Hf6N9Y in R-3 by DFT (PBEsol) -> K0 165 GPa
B3GaHf3Pb in P321 by r2SCAN meta-GGA -> modulus of rigidity (G) 106 GPa, modulus of elasticity in tension 254 GPa
B2Ru2Y in Fddd by r2SCAN meta-GGA -> calculated bandgap energy 0.00 eV
AlBeO7Sm3 in P6_3 by r2SCAN meta-GGA -> calculated density 6.53 g/cm3, decomposition energy (negative if stable) 60 meV per atom
Po3Y2 in Fddd by r2SCAN meta-GGA -> net magnetization 0.00 μB per atom
Al4Fe4MnNi in R3m by r2SCAN meta-GGA -> ΔHf -0.26 eV per atom
Cd4Pt in Im-3m, (110) surface by r2SCAN meta-GGA -> work function 3.91 eV
Co2WZn in Fm-3m by r2SCAN meta-GGA -> net magnetization 0.50 μB per atom
O28Ta3TcThY11 in P2 by HSE06 hybrid DFT -> calculated bandgap energy 3.70 eV
AlCs4In3P8Si2 in I222 by r2SCAN+rVV10 -> calculated bandgap energy 1.81 eV
Br2Ge in Pnma by DD-r2SCANH with spin-orbit coupling -> calculated bandgap energy 2.49 eV
Ta2OsB2 in Pmmn by DFT (PBEsol) -> K0 312 GPa
Ba2PbTeO6 in C2/m by HSE06 hybrid DFT -> calculated bandgap energy 2.92 eV
C2HfZr in Fd-3m by r2SCAN meta-GGA -> ΔHf -1.04 eV per atom
BaPdSe in Cmcm by r2SCAN meta-GGA -> volume 27.9 Å^3/atom
MoSi2-type AlAu2, (110) surface by DFT (PBEsol) -> surface formation energy 0.89 J/m²
La2Si3 in Cmcm by r2SCAN meta-GGA -> volume 23.3 Å^3/atom
Al4MgNa6O12Sn in C2 by r2SCAN meta-GGA -> calculated bandgap energy 4.91 eV
ClCu3O in Cmme by HSE06 hybrid DFT -> calculated bandgap energy 2.20 eV
O27PdZn26 in I4/mmm by r2SCANh -> net magnetization 0.00 μB per atom
Cu3O4V in C2/c by r2SCAN meta-GGA -> ΔHf -1.36 eV per atom
AlN3Ti4 in P6_3/mmc by DFT (PBEsol) -> modulus of rigidity (G) 161 GPa, modulus of elasticity in tension 386 GPa; vs measured: shear modulus = 127 GPa, Young's modulus = 310 GPa (polycrystal, 295 K, ultrasonic pulse-echo)
HgF2·H2O in P2_1 by r2SCAN+rVV10 -> ΔHf -1.36 eV per atom
CaGeO4Pb in Pnma, (100) surface by DFT (PBEsol) -> ionization energy 5.01 eV